DFT results

1. CdHgZn₂S₄ in P3m1: PBE CBM effective mass 0.12 m_e
2. FeCoPdNi in Pmmm, biaxial ε∥ = +1.5%, (100) plane: PBE magnetic moment 1.39 μB per atom [experiment: unstrained Fe0.25Co0.25Ni0.25Pd0.25 (alloy, Fm-3m): saturation moment per atom 1.478 μB (magnetization isotherm at 50 K)]
3. CoCu in P-6m2: PBE (remark: doubtful: it includes the strain energy of another functional's geometry) E_f 0.18 eV/atom
4. WRuO₄ in P4̄2₁m: PET-OMat-S (machine-learned potential) elastic stiffness constant C44 90.98 GPa, VRH Poisson's ratio 0.310, longitudinal sound speed in the polycrystalline material 6.587 km/s, transverse elastic wave velocity in the polycrystal 3.454 km/s, Debye temperature from elastic constants 512.4 K
5. Cd₅HgSTe₅ in Cm: PBEsol (remark: doubtful: the gap is so narrow that the bands may be inverted) CBM effective mass 0.04 m_e
6. YSc2InN4 in I-4m2: PET-OMat-S (machine-learned potential) average volume per atom 12.8 A^3/atom
7. Fe5Pt3 in Cmmm: PBEsol electronic DOS in a window of about ±0.2 eV centered on the Fermi energy 0.891 states/eV per atom, degree of spin polarisation around EF -55.06 %, maximum site-projected spin moment 2.974 μB
8. ordered Sn₀.₂₅Si₀.₇₅ in P4̄m2: r2SCAN average volume per atom 23.4 A^3/atom